DFT results

Within DFT (PBE), Z phase (CrNbN) (biaxially strained by -1.5% in the (001) plane, cell otherwise fixed) (remark: without LO-TO splitting) is found to have an ω_max(Γ) of 597 cm-1.
A sheet of SnO2 (+2% uniaxial strain in its plane, at right angles to a shortest lattice vector) was studied in rSCAN (remark: doubtful), where its m_h* (harmonic average over directions) equals 3.528 mₑ.
In experiments on NiO (Fm-3m), the volume is 9.08 Å³/atom (diffraction). Within DFT-LDA, NiO (R-3m) is found to have a volume per atom of 8.4 A^3/atom.
Ba2CdB6O12 (R-3) (on the lattice of Ba2MgB6O12) was studied in DFT (PBE), where its theoretical E_g^dir equals 5.016 eV.
As measured, GaN (P63mc) has a formation enthalpy of -130 kJ/mol (a quantity whose measured values have been debated). zincblende GaN was studied in PET-MAD-S 1.6+D3(BJ) (machine-learned potential), where its formation energy per atom equals -0.72 eV per atom.
Al3As2Sb (P3m1) (in the unit cell of Ga3As2Sb) was studied in DFT (PBEsol), where its effective mass of electrons equals 0.32 mₑ.
Within r2SCAN meta-GGA, luberoite (Pt5Se4) is found to have a min. Pt–1NN distance of 2.447 angstrom and a distance from Pt to its farthest first-shell neighbor of 2.733 angstrom.
MgCd2O3 (P3m1) was studied in DFT (PBE), where its volume per atom equals 15.3 A^3/atom.
A nanosheet of ReMoSe4 (biaxial strain ε_∥ = +1%) was studied in DFT (PBEsol), where its mean nearest-neighbor separation equals 2.504 angstrom, its out-of-plane distance between the outermost atoms equals 3.549 angstrom, its min. Se–1NN distance equals 2.484 angstrom and its distance from Se to its farthest first-shell neighbor equals 2.583 angstrom.
When CoPt (P4/mmm) is measured, the band gap is 0 eV (metallic, no gap). Within DFT (PBEsol), CoPt (P63/mmc) is found to have a theoretical energy band gap of 0.00 eV.
Sr2LaTaO6 (R-3) was studied in r2SCAN meta-GGA, where its theoretical E_g^dir equals 4.514 eV.
h-BN (-2% (0001) biaxial strain) was studied in rev-vdW-DF2, where its elastic strain energy equals 25.78 meV/atom and its half-trace of the in-plane stress tensor (compression negative) equals -23.94 GPa.